Computed values

- AlN (F-43m), Mn substituting for Al, 1 in 27: SCAN0 (remark: doubtful: differences from other cells or methods may come from unequal k-meshes, smearings or other settings) theoretical max. energy gap near EF 2.044 eV, theoretical E_gap (HOMO-LUMO) 1.630 eV; vs experiment: undoped AlN (zincblende, F-43m): band gap 5.34 eV
- baryte-type caesium permanganate (001), 7.9 Å film: hybrid DFT (HSE06) theoretical bandgap 3.8 eV
- SrCaPb2Te4 (P2/m, No. 10), Al-on-Pb substitution (Al_{Pb}) (site 1 of 2), 1 in 8: r2SCAN+rVV10 net spin magnetic moment per cell 1 μB, largest local spin magnetic moment μ_spin 0.389 μB
- CrB-type SrGe (Cmcm): PET-OMAD-S (machine-learned potential) atomic volume 28 Å3/atom; vs experiment: volume 28.46 Å³/atom (diffraction)
- RuAl2 (Fddd), (100) surface, 5.9 Å film: DFT-PBEsol specific surface energy 2.6 J m⁻²
- WFe2Ni (100) (I-4m2, No. 119), 3.6 Å film: optB86b-vdW (remark: doubtful: it includes the strain energy of another functional's geometry) specific surface energy 3.3 J m⁻²
- Cd2Hg2Zn3Te7 (Cm, No. 8), Bi-on-Te substitution (Bi_{Te}) (site 2 of 7), 1 in 21: SevenNet-0 (machine-learned potential) energy of substitution 0.9 eV
- BaAl2Po4 (I422, No. 97): DFT (r2SCAN) formation energy -0.8 eV/atom
- ScCuSeS (Cm, No. 8): MACE-MPA-0 (machine-learned potential) modulus of rigidity (Hill average) 32.21 GPa, VRH Young's modulus 84.22 GPa, highest phonon frequency at q = 0 for the cell used in the calculation 329.2 cm⁻¹, E_mix (ref. ScCuSe2 and ScCuS2, both P3m1) 0.738 meV atom⁻¹, VRH Poisson's ratio 0.307, longitudinal sound velocity vl (polycrystalline) 5.009 km s⁻¹
- Tl2SnF2Cl4 (C2/m, No. 12): rVV10 theoretical max. energy gap near EF 2.447 eV, theoretical E_gap (HOMO-LUMO) 2.447 eV
- Au2InSb (Pm, No. 6): PET-OMat-S (machine-learned potential) (remark: doubtful: it relaxed to a cell whose proportions differ from the given one's by over 8%) E_mix (ref. AuSb and AuIn, both P21/m) 9.456 meV atom⁻¹
- La6AlCrO2 (Fm-3m, No. 225): hybrid DFT (HSE06) (remark: doubtful: it includes the strain energy of another functional's geometry) E_mix (ref. La3AlO and La3CrO, both Pm-3m) 11.14 meV atom⁻¹
- FeIr2Pt (100) (I-4m2, No. 119), 5.7 Å film: hybrid DFT (HSE06) (remark: doubtful: it includes the strain energy of another functional's geometry) specific surface energy 2.7 J m⁻²
- BaY2NiO5 (Immm, No. 71): hybrid DFT (HSE06) (remark: not the ground state) cell parameter a 3.763 Å, b 5.747 Å, cell length c 11.32 Å, density 6.159 g/cm^3, mean NN distance 2.206 Å, shortest interatomic distance 1.881 Å; vs experiment: a = 3.76, b = 5.762, c = 11.339 Å (diffraction, on the paper's own axes)
- Y2Cu2Ga (C2/c), (010) surface, 8.1 Å film: PET-MAD-S 1.6 (machine-learned potential) specific surface energy 1.3 J m⁻²
- MgIrP (Pnma), (100) surface, 6.4 Å film: MGGAC E_vac − EF 4.5 eV
- Sc4AgAl3 (Pmmm, No. 47), neutral Al-on-Sc antisite (Al_{Sc}) (next to 8 Al), 32-atom cell: rMS-RPBEl density of states N(E) averaged over approximately EF ± 0.4 eV 0.619 states/eV per atom
- zinc monosulfide (P3m1, No. 156), Sn-on-S substitution (Sn_{S}) (site 8 of 8), 4.17% Sn: hybrid DFT (HSE06) (remark: doubtful: the moment doesn't fit the electron count, so bands are partly filled on this k-mesh) theoretical max. energy gap near EF 0.946 eV, theoretical E_gap (HOMO-LUMO) 0.000 eV, net spin magnetic moment per cell 1 μB, largest local spin magnetic moment μ_spin 0.306 μB; vs experiment: undoped ZnS (β (cubic)): band gap 3.6 eV (direct)
- CaPt3Al2 (P6/mmm, No. 191): DFT (r2SCAN) modulus of rigidity (Hill average) 77.91 GPa, VRH Young's modulus 198.7 GPa, second-order elastic constant C11 248.2 GPa, second-order elastic constant C12 73.21 GPa, second-order elastic constant C13 104.5 GPa, second-order elastic constant C33 272.8 GPa
- Sc2In2TeSe3 (R3m, No. 160): MACE-MPA-0 (machine-learned potential) compression modulus 30 GPa
- Sc2Pt5Zn, (100) film, about 8 Å thick (on the ordered crystal's own axes), with Ir for the outermost Pt: MVS density of states N(E) averaged over approximately EF ± 0.2 eV 0.445 states/eV per atom
- TiAu2Al (110) (Fm-3m, No. 225), 9.0 Å film: hybrid DFT (HSE06) density of states N(E) averaged over approximately EF ± 0.2 eV 0.523 states/eV per atom
- MgCd4Zn3O8 (P3m1, No. 156), neutral native Cd interstitial (Cd_{i}), 48-atom cell, from the pure elements: DFT (r2SCAN) defect formation enthalpy ΔHf 2.3 eV
- CaZnAl (C2/m, No. 12), Au-on-Zn substitution (Au_{Zn}), 1 in 12: DFT (LDA) (remark: doubtful: it includes the strain energy of another functional's geometry) energy of substitution -1.2 eV